ordered Sc0.25Al0.75N (space group Cm)
functional: HSE
wavenumber of the strongest Raman band above 50 cm⁻¹ at the HSE06 level: 639 cm⁻¹
HSE06-calculated scattering efficiency S of the strongest Raman band above 50 cm⁻¹: 49.0 10⁻⁹ per cm and steradian
total Raman scattering efficiency above 50 cm⁻¹ (HSE06, LO modes excluded): 208.8 10⁻⁹ per cm and steradian
HSE06 area fraction of the strongest peak in the Raman spectrum: 23 %
frequency of the highest optical mode at Γ calculated with the HSE06 hybrid functional, neglecting LO–TO splitting: 759 cm⁻¹

CaC2-type barium peroxide
functional: HSE
wavenumber of the strongest Raman band above 50 cm⁻¹ at the HSE06 level: 960 cm⁻¹
HSE06-calculated scattering efficiency S of the strongest Raman band above 50 cm⁻¹: 128.4 10⁻⁹ per cm and steradian
total Raman scattering efficiency above 50 cm⁻¹ (HSE06, LO modes excluded): 131.7 10⁻⁹ per cm and steradian
HSE06 area fraction of the strongest peak in the Raman spectrum: 98 %
frequency of the highest optical mode at Γ calculated with the HSE06 hybrid functional, neglecting LO–TO splitting: 960 cm⁻¹
lab value: highest zone-centre phonon 843 cm⁻¹ (powder, Raman)